compound, symmetry, case, observed, functional, formation energy [eV per atom]
TiCu2P2, P-3m1, -, -, r²SCAN, -0.60
cesium platinum germanide (CsPt2Ge2), "I4/mmm, no. 139", -, -, r²SCAN, -0.50
BaBe4O5, C2/m, -, -, r²SCAN, -2.82
Nb3GeN, Cmcm, -, -, r²SCAN, -0.83
chromium thorium nitride (CrTh2N3), "Immm, no. 71", -, -, r²SCAN, -1.61
hafnium(IV) nitride, "P21/m, no. 11", -, -, r²SCAN, -1.80
K3Ba5Au10Sn2 intermetallic, "R-3m, no. 166", no spin, -, GGA-PBE, -0.61
montroydite (mercuric oxide), "Pnma, no. 62", -, "formation enthalpy = -0.471 eV/atom (red, 298.15 K)", r²SCAN+rVV10, -0.45
rhodium iridium boride (RhIrB2), "P-6m2, no. 187", -, -, r²SCAN, -0.34
lithium barium phosphate, "P63, no. 173", -, -, r²SCAN, -2.93
Ba2ZrTiO6, Fm-3m, -, -, r²SCAN, -3.51
1T-Sc2CCl2, P-3m1, -, -, r²SCAN, -1.82
Al2Se3, Cc, no spin, "Al2Se3 (Cc): formation enthalpy = -566.8 kJ/mol, or -1.175 eV/atom (powder, 298 K, tabulated standard enthalpy of formation)", HSE06+D3, -0.96
titanium aluminum antimonide (Ti5AlSb2), "I4/mcm, no. 140", -, -, r²SCAN, -0.57
NbSe2Cl2, P-1, -, -, HSE06+D3, -1.08
LaPtCuSn2 intermetallic, "P4/nmm, no. 129", -, -, r²SCAN, -0.77